We ran GGA-PBEsol on rock salt ScSb (Fm-3m, cubic) (at 4.5 GPa) and found that its volume is 23 A^3/atom. When ScSb (Fm-3m) at ambient pressure is measured, the volume is 24.87 Å³/atom (diffraction).